PbRuTeO6 (P312), at 5 GPa | r²SCAN | volume: 14 Å³ per atom
rhombohedral Sc2MgGeO6 (R3, no. 146) | GGA-PBEsol | volume: 11 Å³ per atom
HfRh2Cu (P4/mmm) | r²SCAN | volume: 15 Å³ per atom
tetragonal Ni2Zr2Ca (I4/mmm, no. 139) | r2SCAN-L | volume: 20 Å³ per atom
rhombohedral GaCdAsS (R3m, no. 160) | r²SCAN | volume: 24 Å³ per atom
orthorhombic ZnCuAuPd (Pmmm, no. 47) | rev-vdW-DF2 | volume: 14 Å³ per atom
trigonal Sc2O2S (P-3m1, no. 164), -1.5% uniaxial strain along [0001] | r²SCAN | volume: 14 Å³ per atom [experimental value: unstrained Sc2O2S (P63/mmc): volume 13.43 Å³/atom (diffraction)]
tetragonal ordered Ge0.25Si0.75 (I-42d, no. 122), -1.5% uniaxial strain along [100] | MACE-MPA-0 (machine-learned potential) | volume: 21 Å³ per atom
cubic W5V3 (Im-3m, no. 229), +0.75% biaxial strain in the (110) plane | r²SCAN | volume: 15 Å³ per atom
tetragonal TaP (I4_1md, no. 109), -2.4% uniaxial strain along [110] | GGA-PBEsol | volume: 15 Å³ per atom
cubic AlNiCoTi (F-43m, no. 216) | PET-OMat-S (machine-learned potential) | volume: 13 Å³ per atom
tetragonal CoLaBaO4 (I4mm, no. 107) | HSE (remark: doubtful: it relaxed to a cell whose proportions differ from the given one's by over 8%) | volume: 14 Å³ per atom
CrMoRu (Imma) | GGA-PBEsol | volume: 14 Å³ per atom
hcp Ni (P6_3/mmc, no. 194) | HSE (remark: doubtful: the run may have ended in a false, metastable or unconverged electronic or spin state) | volume: 12 Å³ per atom [experimental value: Ni (Fm-3m): volume 10.94 Å³/atom (diffraction)]
LiIO3 (P63), at 2.5 GPa | DFT-LDA | volume: 12 Å³ per atom [experimental value: LiIO3 (P63) at ambient pressure: volume 13.44 Å³/atom (diffraction)]
Cd2STe (R-3m), at 2 GPa | r2SCAN+rVV10 | volume: 23 Å³ per atom
hexagonal PdTiGe (P-62m, no. 189), +3.6% biaxial strain in the (0001) plane | GGA-PBEsol | volume: 15 Å³ per atom [experimental value: unstrained PdTiGe (P-62m): volume 15.52 Å³/atom (293 K, diffraction)]
TaNbZnNi (P4mm) | r²SCAN | volume: 15 Å³ per atom
Mg2HfTiN4 (P2/m), +0.5% uniaxial strain along [001] | HSE | volume: 10 Å³ per atom
monoclinic ordered SnPbSTe0.5Se0.5 (Pm, no. 6) | r2SCAN+rVV10 | volume: 29 Å³ per atom
MgTiF6 (C2/m) | SevenNet-0 (machine-learned potential) | volume: 15 Å³ per atom
Ba2BiO6 (Fm-3m) | MACE-MPA-0 (machine-learned potential) | volume: 18 Å³ per atom
rhombohedral AlGaNP (R3m, no. 160) | r²SCAN | volume: 16 Å³ per atom
wurtzite CdS, -1.5% uniaxial strain along [1-100] | HSE | volume: 25 Å³ per atom [experimental value: unstrained CdS (P63mc): volume 25.12 Å³/atom (diffraction)]
trigonal Sc3C2 (P-3m1, no. 164) | DFT-LDA | volume: 15 Å³ per atom
triclinic ordered In0.5Al0.25Ga0.25S (P1, no. 1) | GGA-PBEsol | volume: 24 Å³ per atom
trigonal CMn2 (P-3m1, no. 164) | GGA-PBEsol | volume: 9 Å³ per atom
triclinic ordered Ag2TiSTe1.5Se0.5 (P1, no. 1) | DFT-LDA | volume: 24 Å³ per atom
anti-NiAs-type NbN, -0.75% uniaxial strain along [1-100] | HISS | volume: 10 Å³ per atom [experimental value: unstrained NbN (P63/mmc): volume 10.55 Å³/atom (diffraction)]
tetragonal CuCo3 (I4/mmm, no. 139) | GGA-PBEsol | volume: 11 Å³ per atom
orthorhombic ordered Hg0.8Zn0.2S0.8Te0.2 (Imm2, no. 44) | HISS | volume: 26 Å³ per atom
cubic PtPdTi6 (Pm-3, no. 200), +2.25% biaxial strain in the (110) plane | GGA-PBEsol | volume: 16 Å³ per atom